Calculations on VSn2PtTe8 [P-3m1, trigonal] with r2SCAN+rVV10 yield a total magnetic moment per atom of 0.13 μB/atom. With HSE06, we obtain for LuPO4 [P4/nbm] a calculated smallest direct gap of 6.743 eV. Experimentally, LuPO4 (I41/amd) has a band gap of 8.3 eV. With HSE06+D3, we obtain for C5H5Cl3Ti [P21/m] (at 1.5 GPa) a lattice parameter a of 6.309 Å, a b-axis lattice constant of 10.15 Å, a unit-cell parameter c of 6.396 Å, a crystallographic density Dx of 1.991 g/cm^3 and an average distance from each atom to its closest neighbor of 1.403 Å. Experiment gives C5H5Cl3Ti (P21/m) a = 6.589, b = 10.395, c = 6.69 Å (296 K, X-ray diffraction, on the paper's own axes). With r2SCAN, we obtain for ordered V3Ge0.5Si0.5 [Pm-3, cubic] (pressurized to 6 GPa) a lattice parameter a of 4.666 Å, a crystallographic density Dx of 6.642 g/cm^3 and an average distance from each atom to its closest neighbor of 2.363 Å. With PET-MAD-S 1.6 (machine-learned potential), we obtain for AgCa2GaS4 [Pmn21] a K0 of 31 GPa. Calculations on Cd6HgS3Te4 [R3m, rhombohedral] with TASK yield a calculated energy gap of 0.76 eV. Calculations on Cs2NaMnH6 [P-3m1, trigonal] ((0001) plane strained biaxially by -1.5%) with v2-sregTM yield a total magnetic moment per atom of 0.20 μB/atom. Calculations on PdAu6Ga [I4/mmm, tetragonal] with r2SCAN+D3(BJ)-ATM yield a density of states within about 0.2 eV of the Fermi energy of 0.289 states/eV per atom. With WC, we obtain for Ba2MnN3 [P-1] (on the lattice of Ca2MnN3) a density of states within about 0.4 eV of the Fermi energy of 0.319 states/eV per atom. With r2SCAN, we obtain for GeTe [P6_3/mmc, hexagonal] a Debye characteristic temperature from elastic data of 246.2 K. In experiments on GeTe (R3m), the Debye temperature is 166 K (calorimetric, low-temperature limit). With r2SCAN, we obtain for Ca2TeF2 [P-3m1] (-1.5% biaxial strain in the (11-20) plane, other dimensions held) a strain energy of 4.163 meV/atom and a mean biaxial stress (tension positive) of -2.210 GPa. With MACE-MPA-0 (machine-learned potential), we obtain for MgLa2ZrO6 [R-3, rhombohedral] ((0001) plane strained biaxially by +1.5%) a mean atomic volume of 13.8 Å3/atom. Calculations on LiTePSe [R3m] with RPA@r2SCAN yield a formation enthalpy of -0.25 eV/atom. Calculations on LiLu2RuO6 [C2/m, monoclinic] (at the lattice parameters of LiLa2RuO6) with PBEsol yield an average distance from each atom to its closest neighbor of 2.027 Å and an average distance from the Lu site to its 5 nearest neighbors of 2.242 Å. Calculations on NaAlSnPbO6 [R3, rhombohedral] with LDA yield a formation enthalpy of -2.13 eV/atom. Calculations on Co4Al3Si [R3, rhombohedral] (strained +1.8% in shear between [1-100] and [0001]) with r2SCAN yield an average distance from each atom to its closest neighbor of 2.313 Å, a d_min(Al–first shell) of 2.349 Å and a longest Al–X distance (X = first-shell neighbor) of 2.837 Å. With PBEsol, we obtain for K2CdSiSe4 [I-42m, tetragonal] a formation enthalpy of -0.72 eV/atom. With r2SCAN, we obtain for hexagonal La2O3 [P-3m1, trigonal] ((11-20) plane strained biaxially by +2%) a calculated smallest direct gap of 4.400 eV. When La2O3 (C-form, Ia-3) is measured, the optical gap is 5.6 eV (film, onset of strong absorption, UV absorption edge). With HSE06, we obtain for Hf2MnTe4 [C2/m, monoclinic] a calculated energy gap of 0.00 eV. Calculations on NaSnSb [P6_3mc, hexagonal] with TASK yield a calculated energy gap of 0.74 eV. Calculations on RbLiIrF6 [P312, trigonal] with PBEsol yield a crystallographic density Dx of 4.446 g/cm^3, an average distance from each atom to its closest neighbor of 2.050 Å, a lattice parameter a of 5.302 Å, a unit-cell parameter c of 6.115 Å and an average distance from the Ir site to its 6 nearest neighbors of 1.945 Å. With HSE06, we obtain for Mg2SnSe4 [Fd-3m] (+1.6% biaxial strain in the (001) plane) a mean atomic volume of 24.9 Å3/atom. With MACE-MPA-0 (machine-learned potential), we obtain for CaPd4O8 [R-3m, rhombohedral] a lowest ω_opt(Γ) (< 0 if imaginary) of 113.6 cm⁻¹. With HSE06+D3, we obtain for C6H8B2O4 [P-1, triclinic] ((010) plane strained biaxially by +1.2%) a calculated energy gap of 4.36 eV.